r²SCAN run on Bi2La2Mg (P4/mbm) finished: volume = 32.4 Å3/atom
r²SCAN run on CK4O5 (P-1) finished: volume = 17.9 Å3/atom
r²SCAN run on GdMg (P4/mmm) finished: volume = 28.3 Å3/atom; vs measured: GdMg (Pm-3m): volume 27.96 Å³/atom (diffraction)
GGA-PBE run on B2Be2Ni (P4/mbm) finished: volume = 7.7 Å3/atom
GGA-PBE run on As3Cr4Mn3 (I4/mmm) finished: volume = 13.6 Å3/atom
r2SCAN+rVV10 run on Cs2ZrCl6 (Fm-3m) finished: volume = 30.5 Å3/atom; vs measured: volume 31.31 Å³/atom (diffraction)
r2SCAN+U run on brownmillerite-type Co2O5Sr2 (Ima2) finished: volume = 13.1 Å3/atom; vs measured: volume 13.36 Å³/atom (diffraction)
GGA-PBE run on I7MnNaTi (Cmc2_1) finished: volume = 61.2 Å3/atom
r2SCAN+D4 run on Cl2OS (P2_1/c) finished: volume = 23.7 Å3/atom
r2SCAN+rVV10 run on AlVO3 (R3c) finished: volume = 9.2 Å3/atom
rev-vdW-DF2 run on In2ZrBr6 (Fm-3m) finished: volume = 31.8 Å3/atom
GGA-PBE run on AgCrF2O (Pmma) finished: volume = 12.1 Å3/atom
GGA-PBE run on BaAl2Te4 (P4/nbm) finished: volume = 36.3 Å3/atom; vs measured: volume 34.77 Å³/atom (diffraction)
r²SCAN run on BiO4Os (C2/c) finished: volume = 12.7 Å3/atom
GGA-PBE run on Ag2BaGeSe4 (I222) finished: volume = 27.9 Å3/atom; vs measured: volume 26.44 Å³/atom (diffraction)
GGA-PBE run on CuGeSc (P-62m) finished: volume = 16.4 Å3/atom